compound  symmetry  experiment  method  computed bandgap energy [eV]
Ga2Se5  I4/m, No. 87  -  r²SCAN+rVV10  1.87
Cs4ZnSnBi2Te2  Pccm, No. 49  -  HSE06  1.14
W5MoTe12  P-62m, No. 189  -  HSE06  1.39
AgCuHgZnBr6  C2, No. 5  -  DD-r²SCANH with spin-orbit coupling  3.09
NaGaSi7P2  P21/m  -  HSE06  1.14
MgAl2Ti3O10  Amm2, No. 38  -  HSE06  4.50
Ta2Ru4ZnSn  Fd-3m, No. 227  -  HSE06  0.36
Cs2TiSnW2O8(AsO4)2  P3, No. 143  -  DD-r²SCANH with spin-orbit coupling  6.13
WMoSe2S2  P-6m2  WMoSe2S2 (alloy, P63/mmc): optical gap = 1.74 eV (nanostructure, UV-Vis absorbance)  HSE06+D3  0.95
NH4Cl  P-43m  -  HSE06  6.52
BaCuAuO4  C2/m, No. 12  -  HSE06+D3  2.29
CdBe4Te5  P-4m2  -  HSE06  2.31